First-principles data

Ag2CdSiO4 (space group I-42m) (on the lattice of Ag2ZnSiO4) was studied in SevenNet-0 (machine-learned potential), where its lowest zone-center optical phonon frequency (negative if imaginary) equals 20.89 cm-1. Si3C (space group R-3m) was studied in GGA-PBEsol, where its volume equals 14.4 Å³/atom. RbKPtC2 (rubidium potassium platinum carbide) (space group P3m1) was studied in TM, where its theoretical E_gap equals 0.96 eV. Cs3LiMoWO8 (space group P3m1) was studied in rSCAN (remark: doubtful), where its harmonic average of the effective mass of holes over crystal directions equals 8.814 m_0. Within HSE06 hybrid DFT, SrMnRhP2 (strontium manganese rhodium phosphide) (space group I-4m2) is found to have a ΔE_f of -0.62 eV per atom. ordered Sc0.5In0.5N (space group I41/amd) was studied in r2SCAN meta-GGA, where its CBM effective mass equals 0.22 m_0. Sc2CF2 (space group R-3m) was studied in rVV10, where its ΔE_f equals -2.55 eV per atom. Within PET-OMAD-S (machine-learned potential), Pb4CdSTe4 (space group R-3m) (+1.6% biaxial strain in the (0001) plane) is found to have a volume of 30.8 Å³/atom. CsZn4BiAs2 (cesium zinc bismuth arsenide) (space group P4/mmm) (-1% uniaxial strain along [001]) was studied in HISS, where its strain-induced change in total energy equals 0.359 meV per atom and its uniaxial stress (+ tensile, − compressive) equals -0.447 GPa. Within GGA-PBEsol, ordered KAuI1.5Cl0.5 (space group Cm) is found to have a CBM effective mass of 0.54 m_0. Within r2SCAN meta-GGA, Ti3Ge4Si2 (space group C222) is found to have a density ρ of 5.960 g cm⁻³, a mean nearest-neighbor separation of 2.611 angstrom, a cell parameter a of 4.845 angstrom, a lattice constant b of 8.394 angstrom, a lattice constant c of 6.719 angstrom and an average Ti-site bond length (10 nearest neighbors) of 2.737 angstrom. Within GGA-PBEsol, intermetallic Ti3Ir2Ga3 (space group P-62m) is found to have a theoretical E_gap of 0.00 eV. Cs2Sr2BiAs (cesium strontium bismuth arsenide) (space group P4mm) was studied in r2SCAN meta-GGA, where its ΔE_f equals -0.95 eV per atom. KRhF6 (space group R-3) (at 5 GPa) was studied in HSE06 hybrid DFT, where its magnetic moment per atom equals 0.25 μ_B/atom. Y3InN (yttrium indium nitride) (space group Pm-3m) (+2.25% biaxial strain in the (001) plane) was studied in r2SCAN meta-GGA (remark: without LO-TO splitting), where its top zone-centre optical mode equals 422 cm-1. Within SOGGA, face-centered cubic Pt (-0.5% biaxial strain in the (110) plane) is found to have a volume of 14.8 Å³/atom. Experimentally, unstrained Pt (Fm-3m) has a volume of 15.08 Å³/atom (diffraction).